First-principles data

LiGdSi2N4 [No. 29] | an estimate of Ce³⁺'s light (r2SCAN+U ΔSCF and a learned potential's force constants) | estimated Ce³⁺ Stokes shift: 0.32 eV | est. emission FWHM per band (Ce³⁺ doublet, 300 K): 240 meV
SrCaSiO4 (strontium calcium orthosilicate) [No. 62] | an estimate of Ce³⁺'s light (PBEsol ΔSCF and a learned potential's force constants) | estimated Ce³⁺ Stokes shift: 0.51 eV | est. emission FWHM per band (Ce³⁺ doublet, 300 K): 297 meV
SrCaBN2Cl [Pnma] | an estimate of Ce³⁺'s light (r2SCAN+U ΔSCF and a learned potential's force constants) | estimated Ce³⁺ Stokes shift: 0.33 eV | est. emission FWHM per band (Ce³⁺ doublet, 300 K): 247 meV
Sr3MgHfSi3O12 [No. 206] | an estimate of Ce³⁺'s light (PBEsol ΔSCF and a learned potential's force constants) | estimated Ce³⁺ Stokes shift: 0.26 eV | est. emission FWHM per band (Ce³⁺ doublet, 300 K): 218 meV
LiYAlPN4 [No. 82] | an estimate of Ce³⁺'s light (PBEsol ΔSCF and a learned potential's force constants) | estimated Ce³⁺ Stokes shift: 0.17 eV | est. emission FWHM per band (Ce³⁺ doublet, 300 K): 171 meV
LaMgSiPS6 [R3] | an estimate of Ce³⁺'s light (r2SCAN+U ΔSCF and a learned potential's force constants) | estimated Ce³⁺ Stokes shift: 0.37 eV | est. emission FWHM per band (Ce³⁺ doublet, 300 K): 237 meV
rhombohedral yttrium oxide chloride | an estimate of Ce³⁺'s light (r2SCAN+U ΔSCF and a learned potential's force constants) | estimated Ce³⁺ Stokes shift: 0.34 eV | est. emission FWHM per band (Ce³⁺ doublet, 300 K): 238 meV
KGd3S4F2 [P-3m1] | an estimate of Ce³⁺'s light (PBEsol ΔSCF and a learned potential's force constants) | estimated Ce³⁺ Stokes shift: 0.41 eV | est. emission FWHM per band (Ce³⁺ doublet, 300 K): 250 meV
Cs4CaH4S [I4/m] | an estimate of Ce³⁺'s light (r2SCAN+U ΔSCF and a learned potential's force constants) | estimated Ce³⁺ Stokes shift: 0.44 eV | est. emission FWHM per band (Ce³⁺ doublet, 300 K): 313 meV
Rb2NaGdH6 [No. 225] | an estimate of Ce³⁺'s light (PBEsol ΔSCF and a learned potential's force constants) (remark: in a strongly distorted host) | estimated Ce³⁺ Stokes shift: 0.40 eV | est. emission FWHM per band (Ce³⁺ doublet, 300 K): 373 meV
Y2BeAl2O7 [P-421m] | an estimate of Ce³⁺'s light (r2SCAN+U ΔSCF and a learned potential's force constants) | estimated Ce³⁺ Stokes shift: 0.34 eV | est. emission FWHM per band (Ce³⁺ doublet, 300 K): 247 meV
Ba2P2Se6 [P21/c] | an estimate of Ce³⁺'s light (r2SCAN+U ΔSCF and a learned potential's force constants) | estimated Ce³⁺ Stokes shift: 0.33 eV | est. emission FWHM per band (Ce³⁺ doublet, 300 K): 220 meV